- orthorhombic ZrNb₂C₂ (Immm, No. 71): r2SCAN lattice constant a 3.247 Å, lattice constant b 4.369 Å, lattice constant c 9.982 Å, density 7.060 g/cm³, mean distance to the nearest neighbour 2.212 Å
- tetragonal CuBiOTe (P4/nmm, No. 129), uniaxial strain ε = +0.75% along [100]: PET-MAD-S 1.6 (machine-learned potential) energy relative to the unstrained cell 0.318 meV/atom, uniaxial stress, positive in tension 0.691 GPa
- tetragonal AuAgSn (P4/nmm, No. 129): HSEsol calculated band gap 0.00 eV
- monoclinic Ta₄Ge₃Sn (Pm, No. 6): r2SCAN (remark: without LO-TO splitting) highest zone-center phonon frequency 233 cm-1
- Mg3SSe2 (Immm), -2% biaxial strain in the (001) plane: SOGGA11 energy relative to the unstrained cell 7.580 meV/atom, mean in-plane stress, positive in tension -3.109 GPa
- tetragonal dibarium germanate (I4/mmm, No. 139): CHGNet 0.3.0 (machine-learned potential) volume 15.5 Å³/atom
- AgGaSeTe (Cc), at 3 GPa: r2SCAN volume 26.3 Å³/atom
- Sr3Bi2Se6 (R-3m), -1.5% uniaxial strain along [1-100]: r2SCAN+D3(BJ) lattice constant c 61.75 Å, density 5.898 g/cm³, mean distance to the nearest neighbour 2.994 Å, shortest distance from Sr to its first shell of neighbours 3.067 Å, longest distance from Sr to its first shell of neighbours 3.084 Å, mean transverse strain 0.465 %
- monoclinic MgCdHgZnS₄ (Pm, No. 6): r2SCAN formation energy -0.92 eV/atom
- triclinic CaGe₂O₅ (P1̄, No. 2), biaxially strained by -2% in the (100) plane: HISS calculated smallest direct gap 6.338 eV, energy relative to the unstrained cell 9.282 meV/atom, mean in-plane stress, positive in tension -6.743 GPa
- trigonal CaMn₂As₂ (P3̄m1, No. 164), biaxially strained by +3% in the (0001) plane: r2SCAN (remark: not the ground state) lattice constant a 4.413 Å, lattice constant c 6.938 Å, density 4.254 g/cm³, mean distance to the nearest neighbour 2.742 Å, shortest distance from Mn to its first shell of neighbours 2.653 Å, longest distance from Mn to its first shell of neighbours 2.660 Å; vs experimental value: unstrained CaMn2As2 (trigonal CaAl2Si2-type, P-3m1): a = 4.238, c = 7.033 Å (300 K, hexagonal setting, powder XRD Rietveld)
- rhombohedral BaTiP₂ (R3̄m, No. 166), at the lattice parameters of BaZrP₂: r2SCAN+SOC calculated band gap 0.00 eV
- InGaZnO4 (R3m), +2% biaxial strain in the (0001) plane: r2SCAN strain normal to the (0001) plane -1.915 %
- tetragonal K₂TlVSe₄ (I4̄2m, No. 121), +2% [001] uniaxial strain, lateral dimensions fixed: PBEsol+DMFT largest lasting moment of a d shell in the paramagnet 0.022 μB, largest instantaneous moment of a d shell 1.734 μB
- Ni6Ga4AlSi (I4/mmm): PBEsol calculated band gap 0.00 eV
- GaAlN2 (R3m), -1% biaxial strain in the (10-10) plane: RS-DDH+SOC calculated smallest direct gap 4.356 eV